Computed values

DFT (r2SCAN) gives SnPbO₃ (Ima2) a volume of 13.6 Å³ per atom. When SnPbO3 (Fd-3m) is measured, the volume is 15.39 Å³/atom (diffraction).

DFT (r2SCAN) predicts that the (111) Pt₂NiTa surface (I4/mmm) (spin-restricted) has a work function of 4.69 eV.

r2SCAN0 predicts that HfBa₂₆CO₂₆ (Fm3̄m) has a net moment of 0.00 μB per atom.

r2SCAN+rVV10 gives Bi₃Ba₇CsSe₃ (R3) an energy of formation of -1.59 eV per atom.

DFT (r2SCAN) gives OsMoC (Pnnm) a density of 14.18 g/cm³, an energy above competing phases of 117 meV/atom, a cohesive energy of 7.11 eV/atom and a states at Fermi level of 0.30 per eV per atom.

r2SCAN+rVV10 predicts that Cs4RbTh10Ga24 (Pmma) (remark: the magnetic order is undecided) has a net moment of 0.01 μB per atom.

a fit to the RPA's screening (on r2SCAN's bands) gives MoLi₉N₅ (I4̄) an inverse range of the screening of 1.29 Å⁻¹.

DFT (r2SCAN) predicts that TbP (Fm3̄m) has a shear modulus of 65 GPa and a Young's modulus of 157 GPa.

DFT (r2SCAN) gives a neutral Mn vacancy in MnRu2Ga3 (P4/mmm) (Mn-rich) a defect formation energy of 0.45 eV.

DFT (r2SCAN) predicts that Hf₂Si₃ (P4̄m2) has a mean surface energy of the equilibrium shape of 1.11 J/m², a share of the equilibrium shape on its main form of face of 47 %, a flatness of the equilibrium shape of 1.29, an elongation of the equilibrium shape of 1, a sphericity of the equilibrium shape of 0.87 and a formation energy of a 5 nm particle of -0.206 eV per atom.

DFT (r2SCAN) gives Zn₄Ni (Im3̄m) a net moment of 0.00 μB per atom.

DFT (r2SCAN) gives Ni3Pd (P63/mmc) a shear modulus of 70 GPa and a Young's modulus of 189 GPa.

DFT (r2SCAN) predicts that IrNaSi (P4/nmm) has a shear modulus of 41 GPa and a Young's modulus of 102 GPa.

r2SCAN+rVV10 predicts that GaInSb₂ (Pmc2₁) has a density of 5.65 g/cm³, an energy above competing phases of 22 meV/atom and a cohesive energy of 3.00 eV/atom.

DFT (r2SCAN) gives the (010) RbLi₆B₂O₆F surface (Pnma) (differently terminated) a surface energy of 0.53 J/m².

DFT (r2SCAN) predicts that a neutral C vacancy in Nb3AlC2 (P63/mmc) (C-rich) has a defect formation energy of 1.47 eV.

GW (G₀W₀@r2SCAN) predicts that SrGeO₃ (Pm3̄m) (start: r²SCAN) has a calculated band gap of 2.58 eV. Experimentally, it has a band gap of 2.8 eV (cubic perovskite).

DFT (r2SCAN) predicts that the Hᵢ defect in BeMoSi (Pnma) has a binding energy of one added H atom of -0.72 eV, a volume that one added H atom takes up of 2.4 Å³ and a change of the cell's net moment with one H atom added of 0.00 μB.

DFT (r2SCAN) predicts that the (013) monoclinic WY₂O₆ surface has an ionization potential of 6.60 eV.

DFT (r2SCAN) predicts that the (110) ZnIr₂Zr surface (Cmcm) has a surface energy of 1.97 J/m².

r2SCAN, at 300 K with vibrations predicts that RuZr₃Ba₂₄O₃₁S (P4mm) has a volume at 300 K with vibrations by r2SCAN of 21.22 Å³ per atom.

DFT (r2SCAN) predicts that In₃Cd₈MgAg₄Se₁₅I (Pm) has a density of 5.42 g/cm³, an energy above competing phases of 25 meV/atom and a cohesive energy of 2.80 eV/atom.

r2SCAN+rVV10 predicts that Zr5ZnSb2 (C2) has a bulk modulus of 118 GPa.

DFT (r2SCAN) predicts that Mn6Co13 (R-3) has an energy of formation of -0.14 eV per atom.